DFT results

## YCuSnSeS2 (Cmcm)
r²SCAN results
average Bader charge of Y: 1.97 e
average Bader charge of Cu: 0.34 e
average Bader charge of Sn: 1.11 e
average Bader charge of Se: -1.08 e
average Bader charge of S: -1.18 e

## BaAg2GeSe2S2 (C2)
r²SCAN+rVV10 results
volume: 24.8 Å^3/atom

## Ni₈Al (#139)
r²SCAN results
formation energy from the elements: -0.17 eV atom⁻¹

## Y₂Mg₂Ni₁₅ (#166)
r²SCAN results
volume: 12.8 Å^3/atom

## TiSiAs (#129)
r²SCAN results
volume: 15.7 Å^3/atom

## KGdO₂ (#166)
r²SCAN shifted to the HSE06 gap results
ordinary index no at 589 nm (E ⊥ c): 1.90
c-axis refractive index at 589 nm: 1.81

## La₆SiAs₂S₃ (#12)
r²SCAN+rVV10 results
interband contribution to ε2 at 3 eV: 7.3
interband contribution to ε2 at 5 eV: 7.0

## Ag3AsO4 (C2/c)
r²SCAN results
O 2p orbital occupancy per atom: 5.0
occupied O 2p band center relative to the valence band maximum: -4.14 eV

## μ-Nb6Fe7 (R-3m)
r²SCAN results
stiffness coefficient c11: 316 GPa
stiffness coefficient c12: 116 GPa
stiffness coefficient c13: 101 GPa
stiffness coefficient c33: 307 GPa
stiffness coefficient c44: 76.1 GPa
stiffness coefficient c14: 5.2 GPa

## SrYbI₄ (#10)
r²SCAN+rVV10 shifted to the HSE06 gap results
n(589 nm) for E ⊥ bc: 1.87
c-axis refractive index at 589 nm: 1.93
index of refraction for b-polarized light (589 nm): 1.93

## Hg₃AsS₄Br (#186)
r²SCAN+SOC results
valence-band spin-splitting energy: 37 meV
CB spin splitting: 0.00 meV

## SrScF₅ (#71)
r²SCAN shifted to the HSE06 gap results
real part of the refractive index for E ∥ a at 589 nm: 1.41
index of refraction for b-polarized light (589 nm): 1.40
c-axis refractive index at 589 nm: 1.43

## RbTcO₃ (#2)
HSE06 results
computed Eg^dir: 2.77 eV

## Sr2AlGe (Amm2)
r²SCAN results
first-neighbor distance r(Al–Ge): 2.63 Å
first-neighbor distance r(Sr–Ge): 3.34 Å
first-neighbor distance r(Sr–Al): 3.37 Å

## TiNiGa (P-62m)
r²SCAN results
CIE 1976 lightness: 80
a* value: 1
b*: 1
CIELAB chroma: 1

## Ag₂H₂P₂O₇ (#70)
r²SCAN results
Ag 4d orbital occupancy per atom: 10
occupied Ag 4d band center relative to the valence band maximum: -1.03 eV
H 1s orbital occupancy per atom: 0.4
occupied H 1s band center relative to the valence band maximum: -8.99 eV
P 3p orbital occupancy per atom: 1.1
occupied P 3p band center relative to the valence band maximum: -6.63 eV

## BaCdAsF (#129)
HSE06 results
computed energy gap: 1.65 eV

## Hf₄VZn₃ (#123)
r²SCAN results
net spin moment: 0.00 μ_B/atom

## Ba2IrPtGe (P4/nmm)
r²SCAN results
Ba 5p orbital occupancy per atom: 6.0
centroid of the occupied Ba 5p PDOS (EF = 0): -13.81 eV
Ir 5d orbital occupancy per atom: 8.2
centroid of the occupied Ir 5d PDOS (EF = 0): -3.08 eV
Pt 5d orbital occupancy per atom: 9.5
centroid of the occupied Pt 5d PDOS (EF = 0): -2.74 eV

## Ca₂Pt₆B (#225)
r²SCAN results
principal component of the electric field gradient at the calcium site: 0.00 ×10²¹ V/m²
principal component of the electric field gradient at the boron site: 0.00 ×10²¹ V/m²

## MoFeAs2 (Pmc21)
r²SCAN results
first-neighbor distance r(Fe–As): 2.44 Å
first-neighbor distance r(Mo–As): 2.49 Å

## RhAuZn (#194)
r²SCAN results
B0: 173 GPa

## Sc5Ir2In4 (Pbam), 193Ir Mössbauer spectrum
r²SCAN results
Ir Mössbauer isomer shift with respect to iridium metal: 1.41 mm/s

## NbSiSb (#129)
r²SCAN results
σ_abs/V for a small spherical nanoparticle in water at λ = 400–700 nm: 5.9 μm²/μm³
σ_abs/V for a small spherical nanoparticle in water at λ = 700–1350 nm: 2.7 μm²/μm³

## delta-NbN
r²SCAN results
remark: metallic, and in good metals electrons carry most of the heat
ratio of bulk modulus to shear modulus: 2.48
longitudinal wave speed cL: 7.78 km/s
shear-wave speed cs: 3.98 km/s
Debye sound velocity vD: 4.46 km/s
Debye temperature: 602 K
minimum phonon thermal conductivity: 1.8 W/m-K
measured: Debye temperature 363 K (calorimetric, heat capacity); NbN (hexagonal epsilon-NbN, P63/mmc): longitudinal speed of sound 8.77 km/s (ceramic, 300 K, ultrasonic interferometry), transverse speed of sound 4.91 km/s (ceramic, 300 K, ultrasonic interferometry)

## AgPuF₅ (#15)
r²SCAN+U results
energy separation between the spin-up and spin-down valence band maxima: 0.06 eV
opposite-spin CBM relative to the overall CBM: 1.08 eV

## RbAuSe2 (P4/mbm)
r²SCAN+rVV10 results
average Bader charge of Rb: 0.80 e
average Bader charge of Au: 0.11 e
average Bader charge of Se: -0.45 e

## Y3PtGa5 (P-62m)
r²SCAN results
DOS at the Fermi level: 0.23 per eV per atom

## La2MnPd3As4 (P-4m2)
r²SCAN results
(ρλ)_max (worst transport axis): 58.2 ×10⁻¹⁶ Ω m²

## Y₆PtTe₃S₂ (#12)
r²SCAN+rVV10 results
DOS at the Fermi level: 0.33 per eV per atom

## NiPtSnO₆ (#102)
r²SCAN+U results
first-neighbor distance r(Pt–O): 1.92 Å
first-neighbor distance r(Ni–O): 1.99 Å
first-neighbor distance r(Sn–O): 2.03 Å

## SrAu₄Sn₆ (#121)
r²SCAN results
volume: 26.0 Å^3/atom